Computed values

Crystal & Space group & System & Theory & Remark & Result & observed \\
\hline
thallium yttrium telluride TlYTe$_2$ & No. 166 & - & DFT (PBEsol) & - & calculated density 6.911 g/cm^3; average nearest-neighbor distance ⟨d$_{NN}$⟩ 3.143 Å; length of lattice vector a 4.360 Å; c 24.02 Å; mean Y-site bond distance (CN = 6) 3.065 Å & density = 6.49 g/cm³ (α-NaFeO2 type, X-ray density), a = 4.47, c = 24.32 Å (α-NaFeO2 type) \\
zinc-blende SiGe & F-43m & - & DFT (LDA) & without LO-TO splitting & ω$_{max}$(Γ) 416 cm^-1 & Si0.5Ge0.5 (diamond-type random alloy, Fd-3m): highest zone-centre phonon = 490 cm⁻¹ (film, 300 K, Raman scattering) \\
hcp Mg & P63/mmc & - & DFT (r2SCAN) & - & volume per atom 22.6 A^3/atom & volume = 23.24 Å³/atom (diffraction) \\
scandium titanium nitride ScTiN$_2$ & No. 129 & (2,2) superlattice & DFT (PBEsol) & - & calculated density 4.942 g/cm^3; average nearest-neighbor distance ⟨d$_{NN}$⟩ 2.107 Å; length of lattice vector a 3.064 Å; c 8.648 Å; mean interatomic distance between titanium and its 6 nearest neighbouring atoms 2.144 Å; mean interatomic distance between scandium and its 6 nearest neighbouring atoms 2.186 Å & - \\